ScInO2Se (P2/m, No. 10), at 15 GPa by AM05 -> cell volume per atom 15 A^3/atom
CuO (P4_2/mmc, No. 131), +1.5% biaxial strain in the (001) plane, other dimensions held by PET-OMat-S (machine-learned potential) -> elastic strain energy 4.242 meV atom⁻¹, average in-plane stress (σ_xx + σ_yy)/2 (tensile > 0) 3.941 GPa
Mg5Cd3S8 (P222, No. 16) by PET-MAD-S 1.6 (machine-learned potential) (remark: without LO-TO splitting) -> highest Γ-point phonon frequency 386 cm⁻¹
Hg6S2Se3Te (P3m1), +2% biaxial strain in the (0001) plane, other dimensions held by HSE06 -> theoretical bandgap 0.0 eV
2H-CuAlO2 (P6_3/mmc, No. 194) by PET-OMAD-S (machine-learned potential) (remark: without LO-TO splitting) -> highest Γ-point phonon frequency 825 cm⁻¹ [observed: CuAlO2 (delafossite, R-3m): highest zone-centre phonon 767 cm⁻¹ (powder, Raman spectroscopy)]
alpha-Sr3P2O8 (R-3m), +1.6% biaxial strain in the (0001) plane by mBJ -> CBM effective mass 2.24 m₀
Ag2CuSn (P3m1, No. 156) by PET-OMat-S (machine-learned potential) -> cell volume per atom 19 A^3/atom
AgInOS (P3m1) by PBEsol -> unit-cell parameter a 3.729 Å, c-axis length 6.373 Å, ρ 5.859 g/cc, average nearest-neighbor distance ⟨d_NN⟩ 2.295 Å
Ir2GaAs (P-6m2) by PET-OMAD-S (machine-learned potential) -> incompressibility 193 GPa
TaPtS2Se2 (P-3m1, No. 164), -0.5% biaxial strain in the (0001) plane by PBE -> average DOS within approximately ±0.2 eV of the Fermi level 0.334 states/eV per atom
rhombohedral B13N2, at 8 GPa by r2SCAN -> cell volume per atom 7 A^3/atom [observed: B13N2 (R-3m) at ambient pressure: volume 7.00 Å³/atom (297 K, diffraction)]
Co2NCl (P3m1, No. 156) by PBEsol -> cell volume per atom 12 A^3/atom
Hg3SO6 (P3121), +2.4% biaxial strain in the (0001) plane, other dimensions held by rev-vdW-DF2 (remark: doubtful: the gap is so narrow that the bands may be inverted) -> direction-averaged hole mass m_h (harmonic mean) 1.818 m₀
BC2N (Pmm2, No. 25) by PBE -> lowest optical phonon frequency at Γ (imaginary shown as negative) 699.6 cm⁻¹, orientationally averaged electronic relative permittivity ε_r,∞ 5.772
Cu2GaVSe4 (I-4) by PBEsol -> formation energy -0.4 eV/atom
Ga2NP (P-6m2, No. 187), on the lattice of Al2NP by PBE+D3(BJ) (remark: doubtful: it relaxed to a cell whose proportions differ from the given one's by over 8%) -> average DOS within approximately ±0.2 eV of the Fermi level 0.055 states/eV per atom
Ba3HfSn2O9 (P4/mmm, No. 123) by PBEsol -> theoretical bandgap 1.6 eV
TiTaMo4 (P2/m, No. 10), +1.5% biaxial strain in the (001) plane, other dimensions held by PBE -> average DOS within approximately ±0.2 eV of the Fermi level 0.834 states/eV per atom, elastic strain energy 9.949 meV atom⁻¹, average in-plane stress (σ_xx + σ_yy)/2 (tensile > 0) 6.769 GPa
MnSnTa2O8 (C2/m), spins alternating (001) planes by vdW-DF-cx -> net magnetic moment μ 0.0 μB/atom
A15 Cr3Ge by PBE -> formation energy -0.1 eV/atom
Ga4P3Sb (Amm2, No. 38), on the lattice of Ga4P3As by GFN1-xTB (tight binding) -> lowest optical phonon frequency at Γ (imaginary shown as negative) 24.00 cm⁻¹
Cd2PI (R3m, No. 160), -0.5% biaxial strain in the (0001) plane by PBE+D3 -> cell volume per atom 31 A^3/atom
MoTe4Br (P-1, No. 2), at 2 GPa by LDA (remark: doubtful) -> CBM effective mass 0.36 m₀
Fe4GeSi3 (R3, No. 146), +3% biaxial strain in the (0001) plane by PBE -> cell volume per atom 12 A^3/atom